DFT results

tetragonal lead titanium oxide (P4mm, no. 99)
functional: PBEsol
remark: doubtful: it relaxed to a cell whose proportions differ from the given one's by over 8%
atomic volume: 12.7 A^3/atom
expt.: volume 12.67 Å³/atom (158 K, diffraction)

MoWCSi (P3m1, no. 156)
functional: PBE
atomic volume: 12.7 A^3/atom

SrLaZnTaO6 (F-43m)
functional: PBE
remark: doubtful
direction-averaged hole mass m_h (harmonic mean): 0.724 m_0

CoFe3 (Cmmm, no. 65), +1.6% [100] uniaxial strain
functional: MACE-MPA-0 (machine-learned potential)
atomic volume: 11.8 A^3/atom

Ti2ZrHfS8 (P3m1, no. 156), +4.5% biaxial strain parallel to (0001), zero out-of-plane strain
functional: PBE+D3(BJ)
mean nearest-neighbour (NN) spacing: 2.521 Å
shortest S nearest-neighbour distance: 2.482 Å
maximum first-shell bond length around sulfur: 2.563 Å

VZrSe2Te2, 2D sheet
functional: LDA
degree of spin polarisation around E_F: 59.16 %
maximum site-projected spin moment: 1.092 Bohr magnetons

In4AuNi7 (P-6m2, no. 187), under 12 GPa pressure
functional: PBEsol
cell parameter a: 4.236 Å
lattice parameter c: 10.26 Å
ρ: 11.11 g/cm3
mean nearest-neighbour (NN) spacing: 2.466 Å
shortest Ni nearest-neighbour distance: 2.446 Å
maximum first-shell bond length around nickel: 2.804 Å

SnTiPb2O6 (P4/mmm, no. 123), P4/mmm chemical order, 33% hetero-pairs
functional: PBEsol
ρ: 8.798 g/cm3
mean nearest-neighbour (NN) spacing: 2.132 Å

AlB2-type scandium diboride
functional: PET-OMAD-S (machine-learned potential)
elastic stiffness c44: 169.7 GPa
Poisson's ratio (Voigt–Reuss–Hill average): 0.120
polycrystalline longitudinal elastic wave velocity v_l: 10.58 km/s
shear sound speed (polycrystalline): 6.951 km/s
θ_D from the mean sound velocity: 1058 K
expt.: Debye temperature 550 K (calorimetric, low temperature, acoustic modes only convention, low-temperature heat capacity)

vanadium(IV) oxide (P42/mnm, no. 136), in the unit cell of SnO2
functional: r2SCAN
magnetic moment per atom: 0.33 μ_B/atom

CuCo5O8 (R-3m)
functional: r2SCAN
maximum site-projected spin moment: 2.510 Bohr magnetons

HfSSe (P3m1, no. 156)
functional: LDA
bulk modulus B: 46 GPa

AlGa2In3P6 (C222, no. 21)
functional: LDA
direction-averaged hole mass m_h (harmonic mean): 0.181 m_0

AgCu7O4 (P2/m), +0.75% biaxial strain in the (010) plane
functional: PBEsol
cell parameter a: 4.326 Å
b: 5.655 Å
lattice parameter c: 6.536 Å
ρ: 6.489 g/cm3
mean nearest-neighbour (NN) spacing: 1.859 Å
shortest Cu nearest-neighbour distance: 1.827 Å

Mn3Co3Pt2 (P4mm), -2% biaxial strain in the (001) plane
functional: PBEsol
remark: not the ground state
magnetic moment per atom: 1.97 μ_B/atom

ZrMoSe2Te2 (P3m1)
functional: PBE+D3(BJ)
DOS within ~0.2 eV of E_F: 0.460 states/eV per atom

ReNbS4, 2D sheet, biaxial strain ε_∥ = +1.6%
functional: CHGNet 0.3.0+D3(BJ) (machine-learned potential)
E(ε) − E(0): 4.619 meV/atom
average in-plane stress σ_2D (+ tensile, − compressive): 1.516 N/m

InCuPd (P3m1, no. 156)
functional: PBE
ρ: 9.658 g/cm3
mean nearest-neighbour (NN) spacing: 2.666 Å
cell parameter a: 4.372 Å
lattice parameter c: 2.959 Å
average nearest-neighbor distance at the 11-coordinate Pd site: 2.870 Å

GaBP2 (R3m, no. 160), ε_biax = -0.8% in the (0001) plane
functional: r²SCAN+D3(BJ)
effective mass of electrons: 0.31 m_0

TiSc6Te2 (P-62m, no. 189)
functional: MACE-MPA-0 (machine-learned potential)
atomic volume: 23.3 A^3/atom

Al3Cu (C2/m, no. 12), +2.4% [100] uniaxial strain
functional: RPBE
DOS within ~0.2 eV of E_F: 0.360 states/eV per atom
E(ε) − E(0): 2.025 meV/atom
σ_uniaxial (tensile > 0): 1.631 GPa

cubic tripotassium antimonide, under 0.5 GPa pressure
functional: PBEsol
lowest q = 0 optical phonon frequency ν_opt (minus sign if imaginary): 67.12 1/cm

AlGaCu2O4 (P-3m1, no. 164), ε_biax = -1.2% in the (0001) plane
functional: PBEsol
lowest q = 0 optical phonon frequency ν_opt (minus sign if imaginary): 61.72 1/cm
average electronic part of the relative permittivity: 5.868

wolframite-type indium orthoniobate
functional: PBE
remark: doubtful
direction-averaged hole mass m_h (harmonic mean): 2.181 m_0

Ta2HfC3 (Immm, no. 71)
functional: LDA
formation energy: -0.83 eV per atom

AlBNAs (P-6m2, no. 187)
functional: PBE+D3
remark: doubtful
direction-averaged hole mass m_h (harmonic mean): 1.078 m_0

chromium disulfide (P-3m1, no. 164), -1.2% [1-100] uniaxial strain
functional: rev-vdW-DF2
cell parameter a: 3.281 Å
lattice parameter c: 5.323 Å
ρ: 3.857 g/cm3
mean nearest-neighbour (NN) spacing: 2.331 Å
shortest Cr nearest-neighbour distance: 2.331 Å
maximum first-shell bond length around chromium: 2.338 Å

Ge2SbScSe5 (P3m1, no. 156)
functional: PBE
remark: doubtful
effective mass of electrons: 0.58 m_0

NiBrI, sheet
functional: PBEsol
mean nearest-neighbour (NN) spacing: 2.578 Å
thickness between the outermost atoms: 2.857 Å
cell parameter a: 3.749 Å
average nearest-neighbor distance at the 3-coordinate Br site: 2.545 Å

2H-copper(I) aluminate
functional: LDA
atomic volume: 9.6 A^3/atom
expt.: volume 9.99 Å³/atom (diffraction)

HfSnPb2O6 (P4mm, no. 99)
functional: PBE
ρ: 9.334 g/cm3
mean nearest-neighbour (NN) spacing: 2.162 Å
cell parameter a: 5.844 Å
lattice parameter c: 4.207 Å
d_min(Pb–any atom): 2.619 Å

monoclinic barium bismuth oxide (C2/m, no. 12), -1% [010] uniaxial strain
functional: PBE
E(ε) − E(0): 0.714 meV/atom
σ_uniaxial (tensile > 0): -1.333 GPa